formula; space group; system; method; remark; result; measured
tetragonal ordered ZrNbSi0.25Ge0.75; I4mm; -; r2SCAN; -; formation energy -0.78 eV/atom; -
orthorhombic BaO4I2; Ccce; -; r2SCAN+D3(BJ)-ATM; doubtful; static dielectric constant 8.2; -
orthorhombic ordered In0.25Al0.75P0.5Sb0.25As0.25; Amm2; at 6 gigapascals; HISS+SOC; -; calculated smallest direct gap 0.828 eV; -
Au9CdIn2; P-3m1; -; r2SCAN; -; density of states within about 0.4 eV of the Fermi level 0.295 states/eV per atom; -
hexagonal Cr5Ta; P6/mmm; -; PBEsol; -; bulk modulus 246 GPa; -
tetragonal ordered InP0.25As0.75; I-42m; -; PET-OMAD-S (machine-learned potential); without LO-TO splitting; highest zone-center phonon frequency 304 cm-1; -
tetragonal MgTi2Zr; P4mm; -; PET-MAD-S 1.6 (machine-learned potential); -; lowest optical phonon at the zone centre (negative if imaginary) 108.0 cm⁻¹; -
orthorhombic ordered Al0.5In0.25Ga0.25P0.25Sb0.75; Amm2; -; MACE-MPA-0 (machine-learned potential); -; bulk modulus 50 GPa; -
rhombohedral In5Ga2P7; R3m; -; r2SCAN+D4; -; hole mass (harmonic mean over directions) 0.213 m_e; -
Mg2HgZn5Se8; P3m1; on the lattice of Mg2HgZn5S8; PET-OMat-S+D3(BJ) (machine-learned potential); -; lowest optical phonon at the zone centre (negative if imaginary) -26.98 cm⁻¹; -
SrGa2; P6/mmm; -; PBEsol; -; "density of states within about 0.2 eV of the Fermi level 0.460 states/eV per atom; mean Fermi velocity 5.234 10⁵ m/s; Drude plasma energy (mean over directions) 3.916 eV; Drude plasma energy (in the basal plane) 4.345 eV; Drude plasma energy (along c) 2.869 eV; resistivity times mean free path, ρλ (mean over directions) 19.48 10⁻¹⁶ Ω m²"; -
tetragonal SrCuIrGe2; I-4m2; -; PBEsol; -; volume 18.5 Å³/atom; -
3C-SiC; -; +4.5% biaxial strain in (111), no Poisson relaxation; PBEsol; -; calculated smallest direct gap 4.065 eV; unstrained SiC (3C, F-43m): smallest direct gap = 6.0 eV (298 K)
hexagonal ScSi2; P6/mmm; in the unit cell of YSi2; PBEsol+U; -; "density of states within about 0.2 eV of the Fermi level 0.665 states/eV per atom; mean Fermi velocity 5.763 10⁵ m/s"; -
monoclinic In2AlPTe3; Cm; -; r2SCANh; -; volume 31.1 Å³/atom; -
rhombohedral SrIrZn2; R3m; -; PBEsol; -; elastic Debye temperature 215.9 K; -
alpha-AgGaO2; -; (0001) biaxial strain, ε = -2%; LAK; -; calculated smallest direct gap 2.294 eV; unstrained AgGaO2 (β, cristobalite structure, Pna21): band gap = 2.18 eV
triclinic Co3V2O8; P-1; -; PBEsol; -; "shear modulus (Hill average) 32.87 GPa; Young's modulus (Hill average) 87.02 GPa; largest spin moment on one atom 2.360 μB; Poisson's ratio (Hill average) 0.324; longitudinal speed of sound in a polycrystal 5.299 km/s; transverse speed of sound in a polycrystal 2.706 km/s"; -
tetragonal MnIr2Al3; P4/mmm; -; SOGGA; -; volume 12.9 Å³/atom; -
Al2WO6; P-31m; -3.6% biaxial strain in the (0001) plane; PBEsol; without LO-TO splitting; highest zone-center phonon frequency 905 cm-1; -
δ-AuSn; -; +3% [1-100] uniaxial strain; SevenNet-l3i5 (machine-learned potential); -; volume 24.0 Å³/atom; unstrained AuSn (P63/mmc): volume = 22.35 Å³/atom (diffraction)
γ-TeO2; P212121; +3% shear strain between [010] and [001]; PBEsol; -; "energy relative to the unstrained cell 2.039 meV/atom; shear stress 1.435 GPa"; -
c-Zr3N4; -; (001) biaxial strain, ε = +1%; r2SCAN+SOC; -; calculated band gap 0.95 eV; "unstrained Zr3N4 (cubic Th3P4 type, I-43d): band gap = 1.6 eV (direct; spectroscopy combined with theory, soft X-ray spectroscopy)"
β-NaFeO2-type MgSiN2; -; (100) biaxial strain, ε = +1.5%; r2SCAN; -; calculated band gap 4.59 eV; unstrained MgSiN2 (Pna21): band gap = 5.6 eV (X-ray emission and absorption)
Zn3LaAl8; P3m1; on the lattice of Mg3LaAl8; HSE06; -; calculated band gap 0.00 eV; -
orthorhombic ordered KAuSe0.5Te0.25S0.25; Imm2; -; PBEsol; -; calculated band gap 1.72 eV; -
luzonite-type In0.25Ga0.75As; -; -; PET-OMat-S+D3(BJ) (machine-learned potential); without LO-TO splitting; highest zone-center phonon frequency 249 cm-1; -
Heusler ZrCu2In; -; at 8 gigapascals; PET-OMAD-S (machine-learned potential); -; "shear modulus (Hill average) 58.78 GPa; Young's modulus (Hill average) 156.8 GPa; elastic constant C11 203.7 GPa; elastic constant C12 134.3 GPa; elastic constant C44 83.69 GPa; Poisson's ratio (Hill average) 0.334"; -
trigonal CsAlBiH; P3m1; -; PBEsol; -; "elastic constant C13 12.00 GPa; elastic constant C33 29.41 GPa; elastic constant C44 13.96 GPa; Poisson's ratio (Hill average) 0.250; longitudinal speed of sound in a polycrystal 2.877 km/s; transverse speed of sound in a polycrystal 1.661 km/s"; -
MgMn2O3; Immm; -; PBEsol; not the ground state; net magnetic moment 1.56 μB/atom; -
tetragonal V4MoAl; P4/mmm; at 6 gigapascals; HISS; -; density of states within about 0.2 eV of the Fermi level 0.523 states/eV per atom; -
trigonal MgZn2S3; P3m1; -; r2SCAN; -; formation energy -1.19 eV/atom; -